LAK run on (110) N1 Nb1 O1 surface (I4₁md), slab thickness = 8.4 Å finished: calculated lowest direct band-gap energy E_dir = 2.154 eV [observed: N1 Nb1 O1 (P21/c): band gap = 2.1 eV (film)]
PET-OMat-S (machine-learned potential) run on (112̄0) EuGe2-type BaSi₂ surface, slab thickness = 10.1 Å finished: E_surf = 0.4 J/m²
PBE+D3(BJ) run on As2 S3 (P2₁/c), isolated sheet, 2-layer finished: ionization potential (IP) = 5.7 eV
GGA-PBEsol run on As1 In1 (P3m1), Fe(In) defect, substituted fraction x = 1/18 (remark: doubtful: the moment doesn't fit the electron count, so bands are partly filled on this k-mesh) finished: calculated gap between the highest occupied and lowest unoccupied levels = 0.000 eV
PBE+D3(BJ) run on Cl4 Nb1 (C2/m) finished: formation enthalpy = -1.4 eV/atom [observed: formation enthalpy = -694.5 kJ/mol (298 K)]
GGA-PBEsol run on (111) Ag3 Ni1 surface (Pm3̄m), slab thickness = 4.5 Å finished: mean distance to the closest neighbouring atom = 2.618 Å, slab thickness d between the centres of the outermost atoms = 2.375 Å, separation of the closest pair of atoms = 2.618 Å
GGA-PBEsol run on Sn3SiC4 (P-43m) finished: bulk modulus = 154 GPa
r²SCAN run on wilkmanite (Ni₃Se₄) (C2/m) finished: unit-cell parameter a = 12.07 Å, cell parameter along the b axis = 3.626 Å, unit-cell parameter c = 6.145 Å [observed: a = 12.15 Å (powder, diffraction, on the paper's own axes)]
PBE+D4 run on zinc-blende ZnS, N(S) defect, with 25% nitrogen finished: calculated widest gap in the density of states around EF = 1.558 eV, calculated gap between the highest occupied and lowest unoccupied levels = 0.000 eV [observed: undoped ZnS (β, F-43m): band gap = 3.6 eV (0 K)]
PBE+D3 run on 4H-SiC, neutral Cᵢ defect, supercell size: 72 atoms finished: calculated widest gap in the density of states around EF = 0.907 eV, calculated gap between the highest occupied and lowest unoccupied levels = 0.069 eV [observed: undoped SiC (4H, P63mc): band gap = 3.26 eV (indirect)]
WC run on (110) α-Ta surface, slab thickness = 13.9 Å finished: E_vac − EF = 4.8 eV [observed: work function = 4.95 eV (bcc, single crystal, (110) face)]
r²SCAN run on ordered Sn₀.₃Ge₀.₄Si₀.₃ (P1), neutral V(Ge) defect (next to 2 Ge, 1 Si and 1 Sn), 30-atom host supercell, chemical potentials taken from the elemental phases (remark: doubtful: a label or description may not fit the structure that was computed) finished: defect formation enthalpy ΔHf = 2.0 eV
GGA-PBEsol run on InAlZnO4 (R3m) finished: unit-cell parameter a = 3.259 Å, unit-cell parameter c = 25.66 Å, density = 5.725 g/cc, mean distance to the closest neighbouring atom = 1.948 Å, Al–neighbour distance averaged over the 5 closest atoms = 1.882 Å
GGA-PBE run on Ta2VC3 (Immm), (001) surface, 18.6 Å film finished: E_surf = 3.5 J/m²
GGA-PBEsol run on ε-CoSi, neutral Oᵢ defect, supercell size: 32 atoms finished: largest atomic shift in the host crystal = 0.189 Å
MACE-MPA-0 (machine-learned potential) run on GaAl2InO6 (Pm) finished: polycrystalline transverse sound velocity = 4.069 km s⁻¹, Debye temperature from elastic constants = 617.4 K